Benchmark for NaAgO (I4/mmm)

### Volume
| source | value | notes |
|---|---|---|
| MACE-MPA-0 (machine-learned potential) | 18.33 Å³/atom | calculated |
| GGA-PBE | 17.86 Å³/atom | calculated |
| PET-MAD-S 1.6 (machine-learned potential) | 16.96 Å³/atom | calculated |
| PET-OMAD-S (machine-learned potential) | 17.04 Å³/atom | calculated |
| PBE+D4 | 17.19 Å³/atom | calculated |
| r²SCAN | 16.97 Å³/atom | calculated |
| PET-OMAD-S+D3(BJ) (machine-learned potential) | 16.22 Å³/atom | calculated |
| HSE | 17.45 Å³/atom | calculated |
| DFT-LDA | 15.97 Å³/atom | calculated |
| GGA-PBEsol | 16.93 Å³/atom | calculated |
| PET-OMat-S (machine-learned potential) | 17.84 Å³/atom | calculated |
| PBE+D3(BJ) | 17.17 Å³/atom | calculated |
| LAK | 17.72 Å³/atom | calculated |
| SevenNet-0 (machine-learned potential) | 17.95 Å³/atom | calculated |
| experiment | 17.43 Å³/atom | diffraction |

### Lattice constant a
| source | value | notes |
|---|---|---|
| GGA-PBE | 9.557 Å | calculated |
| r²SCAN | 9.415 Å | calculated |
| GGA-PBEsol | 9.36 Å | calculated |
| experiment | 9.52 Å | diffraction |

### Lattice constant c
| source | value | notes |
|---|---|---|
| GGA-PBEsol | 4.638 Å | calculated |
| GGA-PBE | 4.693 Å | calculated |
| r²SCAN | 4.594 Å | calculated |
| experiment | 4.617 Å | - |